First-principles data

As measured, CoHf (Pm-3m) has a formation enthalpy of -85.6 kJ/mol (298 K, direct synthesis calorimetry). Calculations on CsCl-type CoHf with DFT (PBE) yield a ΔH_f of -0.4 eV per atom. With PBE+D3(BJ), we obtain for a neutral V_O center in β-H2CdO2 (biaxially strained by +1% in the (0001) plane (ordered-cell indices), supercell of 45 atoms) an average nearest-neighbor outward relaxation at the defect site of -1.194 Å and a largest atomic shift in the host crystal of 1.194 Å.